First-principles data

| Crystal | Symmetry | Case | lab value | Method | Remark | Result |
|---|---|---|---|---|---|---|
| barium metatantalate | P-31m | (11-20)-plane biaxial strain: -1.5% | BaTa2O6 (phase not stated): static permittivity 22 (film) | DFT (PBEsol) | - | static dielectric constant 16.0 |
| Pt2Mo-type VNi2 | Immm | +0.8% biaxial strain in the (010) plane | - | r2SCAN meta-GGA | - | computed band-gap energy 0.00 eV |
| CuSiAsS | R3m | - | - | AFQMC | - | E_coh 3.985 eV/atom |
| CdS | P42/mnm | -1.2% uniaxial strain along [110] | unstrained CdS (F-43m): volume 24.81 Å³/atom (diffraction) | PET-MAD-S 1.6 (machine-learned potential) | - | cell volume per atom 26.4 Å³ per atom |
| CdAs2 | Pna21 | - | CdAs2 (tetragonal, I4122): density 5.64 g/cm³ | r2SCAN meta-GGA | - | mass per unit volume 5.284 g/cm^3; average nearest-neighbor distance 2.483 angstrom; lattice parameter a 10.36 angstrom; b 5.702 angstrom; lattice constant c 5.580 angstrom; mean As-site bond distance (CN = 2) 2.428 angstrom |
| LuCuO2 | R-3m | biaxially strained by +2% in the (10-10) plane, cell otherwise fixed | - | r2SCAN meta-GGA | - | strain energy 12.54 meV per atom; average of the two in-plane principal stresses (tension taken as positive) 6.636 GPa |
| TiSnPtS6 | P3m1 | - | - | mBEEF | - | directionally averaged hole effective mass (harmonic mean) 1.715 m₀ |
| β-platinum dioxide | Pnnm | uniaxial strain ∥ [001]: -4.5% | - | AM05 | - | cell volume per atom 10.6 Å³ per atom |
| Bi2N | I41/amd | - | - | WC | - | electronic DOS in a window of about ±0.2 eV centered on the Fermi energy 0.373 states/eV per atom |
| Sb4O2S2TeSe | Cm | - | - | PET-OMat-S+D3(BJ) (machine-learned potential) | - | lowest optical phonon frequency at Γ (imaginary shown as negative) 41.63 cm⁻¹ |
| HfCu4ZnAl2 | P4/mmm | - | - | HSE06 hybrid DFT | without LO-TO splitting | highest Γ-point phonon frequency 291 cm⁻¹ |
| TaNi5 | Cmmm | - | - | PET-OMat-S (machine-learned potential) | - | cell volume per atom 11.8 Å³ per atom |